Simulation summary

[HSE06] MoTlOCl4 (C2), +0.75% (100) biaxial strain: calculated band gap = 1.83 eV
[WC] RbSrBi (P4/nmm): calculated smallest direct gap = 0.722 eV
[PBEsol] SrAgGaGe2 (I-4m2): calculated band gap = 0.00 eV
[r2SCAN+D3(BJ)] Al3InPAsSb2 (Amm2): formation energy = -0.35 eV per atom
[LDA] CoTe5 (P2/m), at a pressure of 2 GPa: density of states within about 0.2 eV of the Fermi level = 0.610 states/eV per atom
[TM] AuPd (I4_1/amd): volume = 15.9 Å³ per atom
[rev-vdW-DF2] NbWMo2Si8 (P4/mmm): formation energy = -0.42 eV per atom
[B1WC] Si3Ge7 (R3m): calculated band gap = 1.09 eV
[GW (G₀W₀@r2SCAN)] chalcostibite CuSbS2, uniaxial strain ε = +0.5% along [001]: calculated smallest direct gap = 1.178 eV; vs experiment: unstrained CuSbS2 (Pnma): smallest direct gap 1.45 eV (powder, diffuse reflectance)
[DD-r2SCANH] Sr4Se2BrCl3 (Cm), keeping the Sr4Te2BrCl3 lattice: calculated smallest direct gap = 5.401 eV
[PBEsol+D3] α-MgCl2 (R-3m), +3.6% shear strain between [1-100] and [11-20] (remark: without LO-TO splitting): highest zone-center phonon = 362 cm⁻¹
[PBEsol] Ca2HFCl2 (P-4m2): elastic constant C13 = 41.22 GPa, elastic constant C33 = 59.22 GPa, elastic constant C44 = 35.02 GPa, Poisson's ratio (Hill average) = 0.268, longitudinal speed of sound in a polycrystal = 5.638 km/s, transverse speed of sound in a polycrystal = 3.176 km/s
[r2SCAN] BaHOBr (P6_3mc): lowest optical phonon at the zone centre (negative if imaginary) = 23.81 cm⁻¹, mean electronic relative permittivity = 2.843, long-wavelength refractive index (mean over directions) = 1.686, birefringence (extraordinary less ordinary index) = 0.002
[MACE-MPA-0 (machine-learned potential)] Ba2LuPdO6 (Fm-3m): shear modulus (Hill average) = 64.03 GPa, Young's modulus (Hill average) = 163.1 GPa, elastic constant C11 = 238.4 GPa, elastic constant C12 = 60.99 GPa, elastic constant C44 = 51.37 GPa, Poisson's ratio (Hill average) = 0.274
[optB88-vdW] Y2C electride, -0.8% (0001) biaxial strain: volume = 22.4 Å³ per atom; vs experiment: unstrained Y2C (R-3m): volume 22.71 Å³/atom (diffraction)
[HSE06] Sr4CoCuAg2N2 (I4/mmm): calculated band gap = 0.00 eV
[LDA] SrCaPd2O6 (Amm2): volume = 11.2 Å³ per atom
[revM11] Ba2LaNbO6 (I4/m), uniaxial strain ε = +0.8% along [100]: calculated smallest direct gap = 10.30 eV
[HSE06] Hf3TaC (Pm-3m): Poisson's ratio (Hill average) = 0.277, longitudinal speed of sound in a polycrystal = 4.570 km/s, transverse speed of sound in a polycrystal = 2.540 km/s, elastic Debye temperature = 319.9 K
[LDA] rock-salt NbC, uniaxial strain ∥ [111]: +2.25%, transverse dimensions constant: calculated band gap = 0.00 eV; vs experiment: unstrained NbC (Fm-3m): band gap 0 eV (a metal, no gap)
[SOGGA] Li3Tl (Fm-3m), at a pressure of 4.5 GPa: density of states within about 0.2 eV of the Fermi level = 0.345 states/eV per atom, mean Fermi velocity = 9.222 10⁵ m/s
[r2SCAN] Ta2Ru2PtCo3 (C2/m): density = 14.49 g/cm³, mean distance to the nearest neighbour = 2.643 Å, lattice constant a = 9.096 Å, lattice constant b = 5.385 Å, lattice constant c = 5.357 Å, β of the conventional cell = 125.1 °
[r2SCAN] Ba2CdIn2O6 (C2/m) (remark: doubtful): hole mass (harmonic mean over directions) = 1.560 m_e
[PBEsol] Rb2BaCd2O4 (C2/m): calculated band gap = 1.39 eV
[N12] CaMnF6 (R-3m), keeping the SrMnF6 lattice: magnetic moment = 0.38 μB per atom
[PBEsol] BaSrO4 (Amm2): static dielectric constant = 8.1
[PBEsol] Mg2Ta2O7 (Fd-3m) (remark: without LO-TO splitting): highest zone-center phonon = 940 cm⁻¹
[HSE06] CsRb2AsF6 (R3), keeping the CsRb2SbF6 lattice: lowest optical phonon at the zone centre (negative if imaginary) = 53.16 cm⁻¹
[r2SCAN+D3(BJ)] Sn2PtS3Se3 (P3m1): formation energy = -0.49 eV per atom
[SCAN] MgCdGe2As4 (I-4): formation energy = -0.23 eV per atom
[HISS] Ag3NbS2TeSe (Cm), (001) biaxial strain, ε∥ = +2%, ε⊥ = 0: calculated band gap = 2.29 eV
[r2SCAN] Pb2Si3C4Ge (I-4m2), keeping the Sn2Si3C4Ge lattice: lowest optical phonon at the zone centre (negative if imaginary) = 69.72 cm⁻¹